Simulation summary

* monoclinic Mg₃Mn₂Ti₅N₁₀ (P2₁/m, monoclinic): r2SCAN meta-GGA shear modulus 146 GPa, Young's modulus 356 GPa
* orthorhombic Ba₂Au₂Ge(121) surface (Immm, orthorhombic): r2SCAN meta-GGA surface energy 0.5 J/m²
* W2AlC (P63/mmc), (0001) surface: r2SCAN meta-GGA surface energy 1.9 J/m²
* orthorhombic Cd₂BeTe₃ (Cmc2₁, orthorhombic): r2SCAN+rVV10 density 5.71 g/cm³, cohesive energy 2.83 eV/atom
* monoclinic Cr₈Ni₃Zn (C2/m, monoclinic): r2SCAN meta-GGA volume 12 Å³ per atom
* rhombohedral CdRhO₃(0001) surface (R3̄, rhombohedral), slab: large: r2SCAN meta-GGA adsorption energy of O by r2SCAN 3.46 eV
* CdZnSi2As4 (I-4): HSE06 hybrid DFT complexity factor of the holes in HSE06 1.0, hole mass in HSE06, in the lightest direction 0.35 mₑ, hole mass in HSE06, in the heaviest direction 0.50 mₑ, least vertical distance from the holes' band to the next, near its edge, in HSE06 0.03 eV, assured complexity factor of the holes in HSE06 1.0, assured density-of-states mass of the holes in HSE06 0.43 mₑ
* monoclinic V₈GaC₄(203̄) surface (C2/m, monoclinic): r2SCAN+rVV10 surface energy 2.7 J/m²
* Sr3GeI2 (C2/m): HSE06 hybrid DFT calculated band gap 1.0 eV
* monoclinic AgCuSiSe₃ (Cc, monoclinic): r2SCAN+rVV10 formation energy -0.3 eV per atom
* rhombohedral RbScTe₂ (R3̄m, rhombohedral): r2SCAN+rVV10 calculated band gap 0.9 eV
* hexagonal Tl₂Se (P6₃/mmc, hexagonal): r2SCAN+rVV10 energy above competing phases 17 meV/atom, states at Fermi level 0.04 per eV per atom
* rhombohedral MgWN₂ (R3m, rhombohedral), interstitial H (Hᵢ): r2SCAN meta-GGA volume that one added H atom takes up 4.3 Å³, change of the cell's net moment with one H atom added 0.00 μB
* Ir16Si9 (Fm-3m): DFT (PBEsol) bulk modulus 276 GPa
* CrB-type ThCo: r2SCAN+rVV10 volume 20 Å³ per atom; vs experiment: volume = 21.16 Å³/atom (diffraction)
* Zn2PI (I-42d): r2SCAN meta-GGA volume 26 Å³ per atom